Calculations on cadmium zinc telluride (Cd$_2$ZnTe$_3$) (space group P3m1, no. 156) (+1% (0001) biaxial strain, out-of-plane dimension fixed) with HSE06 hybrid DFT yield a lowest optical phonon at the zone centre (negative if imaginary) of 30.06 cm⁻¹. Calculations on intermetallic NbVW (space group P3m1, no. 156) with MACE-MPA-0 (machine-learned potential) yield a lowest optical phonon at the zone centre (negative if imaginary) of 163.3 cm⁻¹. With r2SCAN meta-GGA, we obtain for PbK$_2$F$_2$Cl$_2$ (space group I4/mmm, no. 139) a lowest optical phonon at the zone centre (negative if imaginary) of -93.23 cm⁻¹. With HSE06 hybrid DFT, we obtain for Cu$_4$Ca$_2$Te$_3$Se (space group Cm, no. 8) (under 6 GPa pressure) a lowest optical phonon at the zone centre (negative if imaginary) of 40.98 cm⁻¹. Calculations on MoSiC$_2$ (space group R3m, no. 160) with DFT (PBEsol) yield a lowest optical phonon at the zone centre (negative if imaginary) of 135.5 cm⁻¹. With r2SCAN meta-GGA, we obtain for iron nickel phosphide (FeNiP) (space group P4/nmm, no. 129) a lowest optical phonon at the zone centre (negative if imaginary) of 88.36 cm⁻¹. Calculations on rhombohedral nickel carbide (+2% (10$\bar{1}$0) biaxial strain, out-of-plane dimension fixed) with DFT (PBEsol) yield a lowest optical phonon at the zone centre (negative if imaginary) of 127.8 cm⁻¹. With r2SCAN meta-GGA, we obtain for chalcopyrite magnesium silicon phosphide a lowest optical phonon at the zone centre (negative if imaginary) of 132.5 cm⁻¹, a mean electronic relative permittivity of 7.715 and a long-wavelength refractive index (mean over directions) of 2.778. Measurements on it find an electronic permittivity of 7.622 (single crystal, along c, ellipsometry).